Computed values

SnMo2TiSe8 (C2/m)
functional: SevenNet-0 (machine-learned potential)
polycrystalline shear modulus in the Voigt-Reuss-Hill approximation: 12.56 GPa
polycrystalline Young's modulus (Hill): 33.72 GPa

Sn2CdAg5 (Pmm2), +1% uniaxial strain parallel to [100]
functional: r²SCAN
theoretical band gap: 0.0 eV

scheelite-type NaO4I (I41/a)
functional: PBEsol
remark: doubtful: it includes the strain energy of another functional's geometry
enthalpy of formation: -0.7 eV/atom
experimental value: formation enthalpy = -429.3 kJ/mol (298.15 K)

AsSbS3, two-dimensional (2D) nanosheet
functional: PBE
enthalpy of formation: -0.1 eV/atom

RuMoCN (P-6m2)
functional: MACE-MPA-0 (machine-learned potential)
lowest optical phonon frequency at Γ (imaginary shown as negative): 41.29 1/cm

MnMgSe2 (Cm), (001) in-plane biaxial strain of +0.5%
functional: PBE
cell parameter a: 15.57 Å
b-axis lattice constant: 4.255 Å
cell length c: 9.927 Å
crystal density: 3.720 g/cm^3
average nearest-neighbor distance: 2.565 Å
shortest bond length from Se to its first coordination sphere: 2.544 Å

ZnMn (Pm-3m), (110) in-plane biaxial strain of +2%
functional: r²SCAN
remark: doubtful
atomic volume: 15 Å³ per atom
experimental value: unstrained ZnMn (Pm-3m): volume = 14.47 Å³/atom (diffraction)

C (Fd-3m), at 12 GPa
functional: HSE06@PBE
theoretical band gap: 5.3 eV
experimental value: C (diamond II, Fd-3m) at ambient pressure: band gap = 5.47 eV

NiRb2As2 (Cmcm)
functional: PBE
net magnetic moment μ: 0.0 Bohr magnetons per atom

zinc-blende GaAs (F-43m), -1.5% biaxial strain in the (001) plane
functional: PBEsol0
theoretical band gap: 1.8 eV
experimental value: unstrained GaAs (sphalerite, F-43m): band gap = 1.43 eV (at Γ)

GaYN2 (P-4m2)
functional: PBEsol
C13: 119.0 GPa
C33: 171.3 GPa
C44: 26.48 GPa
VRH Poisson's ratio: 0.390
polycrystalline longitudinal sound velocity: 5.796 km/s
transverse elastic wave velocity in the polycrystal: 2.464 km/s

strontium titanate (Imma)
functional: PBEsol
first-shell Ti bond distance (max.): 1.954 Å

titanium disulfide, two-dimensional (2D) nanosheet
functional: PET-MAD-S 1.6 (machine-learned potential)
lowest optical phonon frequency at Γ (imaginary shown as negative): 131.5 1/cm

SnHg3Ca2 (R-3m)
functional: SevenNet-0 (machine-learned potential)
enthalpy of formation: -0.4 eV/atom

Ni2Fe3 (P4/mmm), (001) plane strained biaxially by +2.4%, remaining dimensions unchanged
functional: EAM (force field)
remark: doubtful: it relaxed to a cell whose proportions differ from the given one's by over 8%
E_strained − E_unstrained: 14.42 meV per atom
average in-plane stress (tensile positive): 7.819 GPa

AlGaIn2S6 (R3)
functional: revTPSS
theoretical lowest direct bandgap: 1.378 eV

CdHgZnTe3 (Cc)
functional: Stillinger-Weber (force field)
polycrystalline shear modulus in the Voigt-Reuss-Hill approximation: 17.84 GPa
polycrystalline Young's modulus (Hill): 47.33 GPa
largest normal-mode wavenumber at the simulation cell's Brillouin-zone center: 259.4 1/cm
energy difference ΔE with respect to the Cm arrangement having 71% dissimilar-atom pairs: -0.032 meV per atom
VRH Poisson's ratio: 0.327
polycrystalline longitudinal sound velocity: 3.240 km/s

InAg2 (P63/mmc), under 2.5 GPa pressure
functional: rSCAN
theoretical band gap: 0.0 eV

FeNiO2 (Imma)
functional: LDA
density of states within about 0.4 eV of the Fermi energy: 1.075 states/eV per atom
spin polarisation in the vicinity of the Fermi level: -62.43 %
largest local magnetic moment (spin contribution): 3.739 μB

Fe2BaS3 (Cmcm)
functional: PET-MAD-S 1.6 (machine-learned potential)
atomic volume: 20 Å³ per atom
experimental value: volume = 21.70 Å³/atom (diffraction)

nickel monosilicide (F-43m)
functional: PET-OMat-S (machine-learned potential)
atomic volume: 17 Å³ per atom
experimental value: NiSi (Pnma): volume = 12.09 Å³/atom (diffraction)

Ta2HfSrO8 (Cm), (001) plane strained biaxially by +1.5%, remaining dimensions unchanged
functional: PBE
theoretical band gap: 3.2 eV

NbScSr2O6 (I4/m)
functional: PBE
atomic volume: 13 Å³ per atom

BN (P63/mmc), started as NiAs type
functional: MACE-MPA-0 (machine-learned potential)
remark: doubtful: it includes the strain energy of another functional's geometry
total-energy difference E − E_P-6m2: 1703 meV per atom